Calculated properties

magnesium cadmium telluride MgCd₂Te₃ [#156]; HSE06@PBE; computed band-gap energy 1.78 eV
GeSiTaTi [#47], (001) biaxial strain, ε = -1%; TPSS; computed band-gap energy 0.00 eV
chromium titanium zirconium nitride CrTi₃ZrN₅ [#107], (001) biaxial strain, ε = -0.8%; PBEsol; computed band-gap energy 0.00 eV
β-Si3N4 [P63/m], -0.8% uniaxial strain along [0001]; LDA; computed band-gap energy 4.17 eV; vs experiment: unstrained Si3N4 (amorphous): band gap = 5.0 eV (298 K)
ordered Cd₀.₇₅Zn₀.₂₅S₀.₂₅Se₀.₇₅ [#6]; PBE; computed band-gap energy 0.64 eV
thorium nickel germanide ThNi₂Ge₂ [#139], (001) biaxial strain, ε = -0.75%; AM05; computed band-gap energy 0.00 eV
rubidium tetrachloropalladate [#123], using the Cs₂PdCl₄ cell parameters; HSE06@PBE; computed band-gap energy 3.30 eV
AlB2-type vanadium diboride [#191], ε_[11̄00] = -1.6%, uniaxial; WC; computed band-gap energy 0.00 eV; vs experiment: unstrained VB2 (P6/mmm): band gap = 0 eV (a metal, no gap)
AsIn₆P₄Sb [#5]; HSEsol; computed band-gap energy 0.60 eV
wurtzite aluminum nitride [#186], (101̄0) biaxial strain, ε = -0.8%; HSEsol; computed band-gap energy 5.87 eV; vs experiment: unstrained AlN (adamantine, P63mc): band gap = 6.2 eV (300 K)
Ni-Fe compound NiFe [#12], (100) biaxial strain, ε = +0.75%; PBE; computed band-gap energy 0.00 eV
LN [#12], +1% biaxial strain parallel to (001), zero out-of-plane strain; HSE06@PBE; computed band-gap energy 5.60 eV; vs experiment: unstrained LiNbO3 (R3c): optical gap = 3.81 eV (optical absorption)
GdZn3 [Pmmm]; LDA (VWN) (remark: not the ground state); computed band-gap energy 0.00 eV
rhombohedral KNbO3 [R3m], +2% uniaxial strain along [11-20]; mBJ; computed band-gap energy 2.84 eV
NaAgClI [P4/mmm]; HSE06; computed band-gap energy 1.38 eV
cubic boron arsenide [#216]; GW (G0W0 from PBE); computed band-gap energy 1.82 eV; vs experiment: band gap = 1.82 eV (cubic (zinc blende), single crystal, 300 K, UV-visible absorption)
lithium hydroxide [#129], (001) biaxial strain, ε = +2%; GW (G0W0 from PBE); computed band-gap energy 7.45 eV
ordered Mg₀.₂₅Cd₀.₅Zn₀.₂₅S [#156], ε_[11̄00] = +2%, uniaxial; HSE06@PBE; computed band-gap energy 2.42 eV
ordered PbS₀.₅Te₀.₅ [#160]; PBEsol; computed band-gap energy 0.60 eV
Pt₂S₄Se₂Ta [#164]; optB88-vdW; computed band-gap energy 0.00 eV
GeO₆SiW [#3], (001) biaxial strain, ε = -1%; PBE; computed band-gap energy 0.62 eV
SrC2N2Se2 [C2/c], on the lattice of SrC2N2S2; PBEsol; computed band-gap energy 3.07 eV
HfZrO4, sheet; WC; computed band-gap energy 4.29 eV
YScAl2N4 [Pmm2]; PBE0; computed band-gap energy 2.60 eV